{"formula": "NaMg4V3O12", "sg": "I-42d", "xc": "r2SCAN+U", "volume [Å³/atom]": 11.3, "measured": "volume 11.45 Å³/atom (diffraction)"}
{"formula": "Pb3Hg", "sg": "P4/mmm", "xc": "r2SCAN+rVV10", "volume [Å³/atom]": 28.6}
{"formula": "CuMg2V2O8", "sg": "P21/c", "xc": "r2SCAN+U+rVV10", "volume [Å³/atom]": 10.9}
{"formula": "α-lithium metagallate", "sg": "R-3m", "xc": "HSE06+D3", "volume [Å³/atom]": 8.5, "measured": "LiGaO2 (Pna21): volume 10.75 Å³/atom (diffraction)"}
{"formula": "Co2AgTe4", "sg": "Fd-3m", "xc": "r2SCAN", "volume [Å³/atom]": 23.5}
{"formula": "CdGe2Te3", "sg": "Immm", "xc": "r2SCAN+rVV10", "volume [Å³/atom]": 26.6}
{"formula": "CuKTe", "sg": "P6_3/mmc", "xc": "r2SCAN", "volume [Å³/atom]": 28.7, "measured": "volume 28.57 Å³/atom (diffraction)"}
{"formula": "Ru2CeB2", "sg": "Fddd", "xc": "r2SCAN", "volume [Å³/atom]": 14.7, "measured": "Ru2CeB2 (F222): volume 14.73 Å³/atom (diffraction)"}
{"formula": "ordered Hg0.5Cd0.5Te", "sg": "I-42d", "xc": "r2SCAN+rVV10", "volume [Å³/atom]": 34.7}
{"formula": "ZnTi2N MAX phase", "xc": "LDA", "volume [Å³/atom]": 12.4}
{"formula": "SnPdNd", "sg": "P-62m", "xc": "r2SCAN", "volume [Å³/atom]": 23.1}
{"formula": "CuSbTe", "sg": "Pnma", "xc": "r2SCAN", "volume [Å³/atom]": 28.4}
{"formula": "Lu12Ta3ReO28", "sg": "C2", "xc": "r2SCAN", "volume [Å³/atom]": 12.7}
{"formula": "VMo2O8", "sg": "C2/m", "xc": "r2SCAN+rVV10", "volume [Å³/atom]": 12.9}
{"formula": "Au7Rh", "sg": "Fm-3m", "xc": "r2SCAN+rVV10", "volume [Å³/atom]": 16.7}
{"formula": "VTi3C4", "sg": "Cmmm", "xc": "PBEsol", "volume [Å³/atom]": 9.6}